{"compound": "Al4Ga4TeSe7", "space_group": "P3m1", "system": "-0.75% equibiaxial strain in (0001)", "method": "PET-MAD-S 1.6+D3(BJ) (machine-learned potential)", "volume [Å³ per atom]": 25.0}
{"compound": "Al3S4", "space_group": "C2/m", "method": "DFT (PBEsol)", "density of states within about 0.2 eV of the Fermi level [states/eV per atom]": 0.178, "shear modulus (Hill average) [GPa]": 43.88, "Young's modulus (Hill average) [GPa]": 110.0, "Poisson's ratio (Hill average)": 0.254, "longitudinal speed of sound in a polycrystal [km/s]": 6.812, "transverse speed of sound in a polycrystal [km/s]": 3.914}
{"compound": "La2GeBr2", "space_group": "P-3m1", "system": "same cell size and shape as La2SiBr2", "method": "rev-vdW-DF2", "bulk modulus [GPa]": 26}
{"compound": "wurtzite indium phosphide", "space_group": "P6_3mc", "method": "PET-OMat-S+D3(BJ) (machine-learned potential)", "elastic constant C44 [GPa]": 26.48, "Poisson's ratio (Hill average)": 0.289, "Vickers hardness (empirical estimate) [GPa]": 4.716, "longitudinal speed of sound in a polycrystal [km/s]": 4.714, "transverse speed of sound in a polycrystal [km/s]": 2.568, "elastic Debye temperature [K]": 289.5, "experimental value": "InP (F-43m): Poisson's ratio = 0.36, longitudinal speed of sound = 5.13 km/s, transverse speed of sound = 3.08 km/s, Debye temperature = 425 K; InP (sphalerite, F-43m): Knoop hardness = 535 kgf/mm² (H15 load)"}
{"compound": "delta′-dititanium nitride", "space_group": "I4_1/amd", "system": "uniaxial strain ε = -1.2% along [001]", "method": "PBEsol+DMFT", "calculated band gap [eV]": 0.00}
{"compound": "NiMgO2", "space_group": "Pmmm", "method": "r2SCAN meta-GGA", "remark": "doubtful", "hole mass (harmonic mean over directions) [m_e]": 1.526}
{"compound": "L12 Pb3U", "method": "DFT (PBEsol)", "calculated band gap [eV]": 0.00, "experimental value": "band gap = 0 eV (a metal, no gap)"}
{"compound": "PbSi4C7", "space_group": "Amm2", "method": "rev-vdW-DF2", "volume [Å³ per atom]": 14.7}
{"compound": "Mo5Hf", "space_group": "Cmmm", "method": "SevenNet-l3i5 (machine-learned potential)", "volume [Å³ per atom]": 16.6}
{"compound": "IrAg2BaF8", "space_group": "P2/m", "method": "r2SCAN meta-GGA", "lattice constant a [Å]": 4.410, "lattice constant b [Å]": 7.690, "lattice constant c [Å]": 5.487, "density [g/cm³]": 6.278, "mean distance to the nearest neighbour [Å]": 2.156, "β of the conventional cell [°]": 97.69}
{"compound": "Mg3BN3 (magnesium boron nitride)", "space_group": "P4/mmm", "method": "DFT (PBEsol)", "lowest optical phonon at the zone centre (negative if imaginary) [cm⁻¹]": 145.5}
{"compound": "Mg5Eu", "space_group": "P6/mmm", "method": "HSE06 hybrid DFT", "formation energy [eV per atom]": -0.06}
{"compound": "CoCuS2", "space_group": "P6_3/mmc", "method": "HSE06 hybrid DFT", "calculated band gap [eV]": 1.22}
{"compound": "InAg4", "space_group": "R-3m", "method": "DFT (PBEsol)", "volume [Å³ per atom]": 17.9}
{"compound": "Zn2Cd3Se4Te", "space_group": "R3m", "method": "Stillinger-Weber (force field)", "shear modulus (Hill average) [GPa]": 27.98, "Young's modulus (Hill average) [GPa]": 72.33, "elastic constant C11 [GPa]": 101.8, "elastic constant C12 [GPa]": 41.21, "elastic constant C13 [GPa]": 35.10, "elastic constant C33 [GPa]": 97.13}
{"compound": "C4H4GaI3N2", "space_group": "P-1", "method": "rVV10", "remark": "doubtful", "hole mass (harmonic mean over directions) [m_e]": 1.682}